Computed values

monoclinic Al2Sr3Ge4 (C2/m), (110) slab, 3.9 Å film | GGA-PBEsol | calculated direct gap Eg,dir 0.192 eV
NiPtBi2 (P-3m1), (11-20) surface, 10.7 Å film | optB86b-vdW | work function 4.45 eV
orthorhombic CdP2 (Pna21) | r²SCAN | unit cell dimension a 9.936 Å | length of lattice vector b 5.434 Å | cell parameter along the c axis 5.197 Å; vs experiment: a = 9.9, b = 5.408, c = 5.171 Å (diffraction, on the paper's own axes)
trigonal Mo5Ta (P-3m1), (10-10) slab, 15.5 Å film | r²SCAN | work function 4.04 eV